Calculations on Ti4NiAg in P4/mmm, #123 (-2% biaxial strain in the (110) plane) with rev-vdW-DF2 yield a density of states N(E) averaged over approximately EF ± 0.2 eV of 0.670 states/eV per atom.

Calculations on Bi2Te3-type diindium tritelluride in R-3m, #166 with vdW-DF-C09 yield a density of states N(E) averaged over approximately EF ± 0.2 eV of 0.267 states/eV per atom and a total energy with respect to the F-43m structure of -65.86 meV per atom.

With r²SCAN+SOC, we obtain for In2PbC in P6_3/mmc, #194 a density of states N(E) averaged over approximately EF ± 0.2 eV of 0.282 states/eV per atom.

With HSE06, we obtain for Mg2Au5P2 in P4/mmm, #123 a density of states N(E) averaged over approximately EF ± 0.2 eV of 0.177 states/eV per atom.

With LDA, we obtain for TiPdGeSi in Pmn21 (on the lattice of TiNiGeSi) a density of states N(E) averaged over approximately EF ± 0.2 eV of 0.346 states/eV per atom.

With HSEsol, we obtain for MgZnGaAl2 in I4mm, #107 a density of states N(E) averaged over approximately EF ± 0.2 eV of 0.202 states/eV per atom.

With r2SCAN, we obtain for YZrFeGe2 in C2/m, #12 a density of states N(E) averaged over approximately EF ± 0.2 eV of 0.629 states/eV per atom.

With PBEsol, we obtain for VMnCoGe in P4mm, #99 a density of states N(E) averaged over approximately EF ± 0.2 eV of 0.831 states/eV per atom, a mean magnitude of the group velocity on the Fermi surface of 2.035 10⁵ m/s, a polycrystalline shear modulus in the Voigt-Reuss-Hill approximation of 90.26 GPa, a modulus of elasticity (Hill average) of 240.3 GPa, a C11 of 333.0 GPa and a C12 of 211.4 GPa.

With LDA, we obtain for Ni2AuZn in P4/mmm (at 5 GPa) a density of states N(E) averaged over approximately EF ± 0.2 eV of 1.001 states/eV per atom, a mean magnitude of the group velocity on the Fermi surface of 2.698 10⁵ m/s, an electron spin polarization in an energy window around EF of -24.38 % and a largest on-site spin moment of 0.177 Bohr magnetons.

Calculations on LaPtGaN in P4/nmm (-1.2% uniaxial strain along [100]) with PBEsol yield a density of states N(E) averaged over approximately EF ± 0.2 eV of 0.322 states/eV per atom, an E(ε) − E(0) of 0.704 meV per atom and a uniaxial stress (+ tensile, − compressive) of -1.003 GPa.

With PBEsol, we obtain for yuanjiangite (AuSn) a density of states N(E) averaged over approximately EF ± 0.2 eV of 0.328 states/eV per atom and a mean magnitude of the group velocity on the Fermi surface of 11.54 10⁵ m/s.

With r²SCAN+SOC, we obtain for MgSc2Rh in P4/mmm, #123 (on the lattice of MgSc2Co) a density of states N(E) averaged over approximately EF ± 0.2 eV of 0.688 states/eV per atom.

Calculations on Sr2ZrAu3Sb4 in P-4m2, #115 (on the lattice of Sr2ZrPd3Sb4) with r2SCAN yield a density of states N(E) averaged over approximately EF ± 0.2 eV of 0.458 states/eV per atom, a polycrystalline shear modulus in the Voigt-Reuss-Hill approximation of 15.43 GPa, a modulus of elasticity (Hill average) of 43.94 GPa, a C11 of 102.4 GPa, a C12 of 86.90 GPa and a C13 of 92.04 GPa.

With AM05, we obtain for CsCl-type TiAu a density of states N(E) averaged over approximately EF ± 0.2 eV of 1.740 states/eV per atom, a mean magnitude of the group velocity on the Fermi surface of 2.604 10⁵ m/s and a largest on-site spin moment of 0.000 Bohr magnetons. In the lab, TiAu (orthorhombic Pmma) shows an ordered moment of 0.15 μB (for Ti, neutron diffraction).

Calculations on BaVMnP2 in I-4m2, #119 (-2.25% biaxial strain in the (001) plane, other dimensions held) with PBEsol yield a density of states N(E) averaged over approximately EF ± 0.2 eV of 0.573 states/eV per atom, an electron spin polarization in an energy window around EF of -20.92 %, a largest on-site spin moment of 1.394 Bohr magnetons, an E(ε) − E(0) of 7.528 meV per atom and a mean in-plane stress σ∥ (positive = tensile) of -3.028 GPa.

With LDA (VWN), we obtain for V7Ag in I4/mmm, #139 (remark: doubtful: the average over energy may be far from the value at the Fermi level itself, and can even change the other way) a density of states N(E) averaged over approximately EF ± 0.2 eV of 1.111 states/eV per atom.

Calculations on V2WAl in P4_2/mmc, #131 with r2SCAN yield a density of states N(E) averaged over approximately EF ± 0.2 eV of 1.010 states/eV per atom.

Calculations on CuAl8 in I4/mmm, #139 (-1% biaxial strain in the (001) plane) with PBEsol yield a density of states N(E) averaged over approximately EF ± 0.2 eV of 0.323 states/eV per atom, an E(ε) − E(0) of 2.253 meV per atom and a mean in-plane stress σ∥ (positive = tensile) of -2.195 GPa.

Calculations on In5AsSb4 in R-3m, #166 with rSCAN yield a density of states N(E) averaged over approximately EF ± 0.2 eV of 0.609 states/eV per atom.

Calculations on Co3Ni in P-6m2, #187 (at 8 GPa) with PBEsol yield a density of states N(E) averaged over approximately EF ± 0.2 eV of 0.952 states/eV per atom, a mean magnitude of the group velocity on the Fermi surface of 3.049 10⁵ m/s, an electron spin polarization in an energy window around EF of -67.23 % and a largest on-site spin moment of 1.575 Bohr magnetons.

Calculations on Nb3Se in Pm-3n, #223 with AM05 yield a density of states N(E) averaged over approximately EF ± 0.2 eV of 0.556 states/eV per atom.

Calculations on PdO2F5 in P1, #1 (at 1.5 GPa) with optB88-vdW yield a density of states N(E) averaged over approximately EF ± 0.2 eV of 0.684 states/eV per atom.

Calculations on Fe4Co2PdNi in Amm2, #38 with r2SCAN (remark: doubtful: it relaxed to a cell whose proportions differ from the given one's by over 8%) yield a density of states N(E) averaged over approximately EF ± 0.2 eV of 0.947 states/eV per atom, an electron spin polarization in an energy window around EF of -72.08 % and a largest on-site spin moment of 3.166 Bohr magnetons.

With LDA, we obtain for Sr2Ag2PtO2Se2 in I4/mmm, #139 a density of states N(E) averaged over approximately EF ± 0.2 eV of 0.418 states/eV per atom.